Calculated properties

CsRb2K2H5 (space group C2/m) by SevenNet-l3i5 (machine-learned potential) => K0 18 GPa
Cs₂Au₂TiS₄ (space group C222) by r2SCAN => direction-averaged optical dielectric constant 5.476, static refractive index n(0) averaged over directions 2.340
TiTaAl₄ (space group Amm2) by HSE12 => DOS near EF (about ±0.2 eV) 0.300 states/eV per atom
CsKMg₂Sb₂ (space group P4mm) by r2SCAN => volume 35.1 Å^3/atom
Ga₃PAs₂ (space group Imm2) by r2SCAN => volume 21.9 Å^3/atom
ZrNbSe₄ (space group P2/m) by vdW-DF-cx => volume 22.8 Å^3/atom
YScIn2N4 (space group P4mm), +1% biaxial strain in the (001) plane by SevenNet-l3i5+D3(BJ) (machine-learned potential) => frequency of the lowest Γ-point optical mode (negative values denote imaginary frequencies) 102.6 cm-1
BaCaGa₄O₈ (space group Imm2), at a pressure of 20 GPa by r2SCAN => volume 12.0 Å^3/atom [measured: BaCaGa4O8 (Imm2) at ambient pressure: volume 14.01 Å³/atom (293 K, diffraction)]
Cd₃HgS₂Se₂ (space group R3m) by PBEsol => E_form -0.49 eV per atom
HfTi₄S₁₀ (space group C2/m), (001) plane strained biaxially by -1.6% by PBEsol0 => theoretical minimum direct band gap 1.364 eV
Ti₂SiGe₃ (space group Cm) by LDA => DOS near EF (about ±0.2 eV) 0.567 states/eV per atom
TiPtAl (space group P6₃/mmc), uniaxially strained by +2.4% along [112̄0] by PBEsol => volume 15.1 Å^3/atom
CsNaMgSe₂ (space group I4̄m2) by HSE06+BSE => reflectance at 589 nm 16.87 %, index of refraction at 589 nm 2.394
Bi₂Sb₄O₈S (space group P1̄) by PBEsol => average distance d_avg from Sb to the 5 nearest atoms 2.309 angstrom
VPt3 (space group Pm-3m), -1% uniaxial strain along [111] by r2SCAN => DOS near EF (about ±0.2 eV) 0.932 states/eV per atom, near-EF spin polarization 61.82 %, maximum site-projected spin moment 1.728 μ_B, elastic strain energy 1.700 meV per atom, σ_uniaxial (tensile > 0) -3.742 GPa [measured: unstrained VPt3 (phase not stated): ordered moment 1 μB (for V, 1.7 K, atomically ordered)]
ZrTiNSe (space group R3m) by r2SCAN => volume 14.6 Å^3/atom
Hg₂SSe (space group P4̄m2) by PBEsol => volume 27.1 Å^3/atom
BaBeGeO4 (space group Cm) by r2SCAN => frequency of the lowest Γ-point optical mode (negative values denote imaginary frequencies) -27.00 cm-1, direction-averaged optical dielectric constant 2.999, static refractive index n(0) averaged over directions 1.732
CaMg₂Te₃ (space group Immm) by LDA (remark: doubtful: it includes the strain energy of another functional's geometry) => E_form -1.10 eV per atom
TiCoAg (space group I4mm) by HSE12s (remark: doubtful: differences from other cells or methods may come from unequal k-meshes, smearings or other settings; without LO-TO splitting) => highest Γ-point phonon frequency 271 cm-1
BaPBiO₆ (space group P312) by AM05 => volume 15.0 Å^3/atom
Y₃As₂Bi (space group P3̄m1), (0001) plane strained biaxially by -1.6% by r2SCAN => volume 26.3 Å^3/atom
LaPtC2 (space group Amm2) by HSE06 (remark: doubtful: it includes the strain energy of another functional's geometry) => E_form -0.38 eV per atom
ZrMoRu (space group I4mm), same cell size and shape as ZrTaRu by r2SCAN => in-plane ρλ product 9.143 10⁻¹⁶ Ω m², ρ0λ along c 12.41 10⁻¹⁶ Ω m²